Simulation summary

- NbFeB (space group P-62m), j: 1.0, double counting: fixed, bands: pbesol, kelvin: 600: PBEsol+DMFT at 600 K with J = 1 eV and a fixed double counting DMFT magnetic-ion character of the band-edge states (lesser of the two edge values, 0 if there is no gap or a broad band defines it) 0.00 %
- ordered Hg₀.₅Zn₀.₅Se (space group R3m, #160), (011̄8) slab: r²SCAN+rVV10 surface formation energy 0.39 J m⁻²
- Ga₅CuRh₆ (space group Cmmm, #65): DFT (r2SCAN) decomposition energy for Ga(s) release 1.54 eV per Ga atom
- SnNi₂Lu₆ (space group Immm, #71): DFT (PBEsol) modulus of rigidity 33 GPa, elastic modulus 87 GPa
- ordered TiIn₀.₈Ga₀.₂ (space group P4/mmm, #123): DFT (r2SCAN) ΔE_f -0.31 eV atom⁻¹
- As₄Se₄ (space group P2₁/c, #14), (101̄) slab: r²SCAN+rVV10 surface formation energy 0.20 J m⁻²
- PbSr₂O₄ (space group Pbam, #55): DFT (r2SCAN) magnetic moment 0.00 μB/atom
- Zn₃Co₄ (space group I4/mmm, #139): DFT (r2SCAN) ΔE_f 0.01 eV atom⁻¹
- MgSc2S4 (space group Fd-3m): r²SCAN+rVV10 theoretical E_gap 1.96 eV [experiment: band gap = 3.0 eV (powder, 300 K, optical)]
- Ir₂Ge₃ (space group R3̄c, #167): DFT (r2SCAN) magnetic moment 0.00 μB/atom
- CdAs2 (space group I4122): r²SCAN+rVV10 theoretical density 5.83 g/cm³, decomposition energy (negative if stable) -25 meV/atom, cohesive energy per atom 2.62 eV atom⁻¹ [experiment: density = 5.8 g/cm³ (directly measured)]
- CsPr(TeO3)2 (space group P-3m1): r²SCAN+rVV10 modulus of rigidity 9.8 GPa, elastic modulus 26.7 GPa
- Ba(C₆H₄O₂N)(NO₃) (space group P1̄, #2): r²SCAN+rVV10 theoretical density 2.62 g/cm³, decomposition energy (negative if stable) 395 meV/atom, cohesive energy per atom 5.22 eV atom⁻¹
- ordered CuBTe₀.₅Se₁.₅ (space group C2, #5): hybrid DFT (HSE06) ΔE_f -0.15 eV atom⁻¹
- Hf₃Ca₂O₈ (space group C2/m, #12): hybrid DFT (HSE06) theoretical E_gap 5.84 eV
- Cd₂HgO₃ (space group R3̄m, #166): AFQMC on cohesion (against r²SCAN) change in cohesive energy on going from DFT to auxiliary-field QMC -0.02 eV atom⁻¹